Task: estimate the r²SCAN+rVV10 result for Co₃Ti [#194] (remark: doubtful).
Answer: density of states N(E) averaged over approximately E_F ± 0.4 eV 0.816 states/eV per atom, spin polarization near the Fermi level -83.06 % and maximum local spin moment 1.358 μ_B

Task: estimate the GGA-PBEsol result for YVO3 [Pnma].
Answer: density of states N(E) averaged over approximately E_F ± 0.4 eV 0.476 states/eV per atom, spin polarization near the Fermi level 97.12 % and maximum local spin moment 1.424 μ_B
Experimentally, it has an ordered moment of 1.72 μB (low-temperature perovskite phase (below 75 K), single crystal, for V, neutron diffraction magnetic refinement).

Q: What does BEEF-vdW give for Mg substituting for Zn in BaSrPd2Zn2 [P-3m1] (1 in 8)?
A: The density of states N(E) averaged over approximately E_F ± 0.4 eV is 0.420 states/eV per atom.

Q: What does r²SCAN give for a Te_{Se} center in La₂AsSe [#123] (1 of 8 replaced)?
A: The density of states N(E) averaged over approximately E_F ± 0.4 eV is 0.384 states/eV per atom.

Task: estimate the r²SCAN+rVV10+SOC result for AlRh₅ [#65].
Answer: density of states N(E) averaged over approximately E_F ± 0.4 eV 1.075 states/eV per atom

Task: estimate the r²SCAN result for TiCoSi [C2/m].
Answer: density of states N(E) averaged over approximately E_F ± 0.4 eV 0.645 states/eV per atom

Task: estimate the GGA-PBEsol result for a Si_{Ti} center in Au₂Ti [#139] (1 of 9 replaced).
Answer: density of states N(E) averaged over approximately E_F ± 0.4 eV 0.663 states/eV per atom, spin polarization near the Fermi level 15.08 %, total spin magnetic moment of the cell 2.007 μ_B and maximum local spin moment 0.245 μ_B

Q: What does HSE give for an Al_{Zn} center (next to 4 Au and 4 Zn) in Zn₂AuZr [#216] (1 of 16 replaced)?
A: The density of states N(E) averaged over approximately E_F ± 0.4 eV is 0.299 states/eV per atom.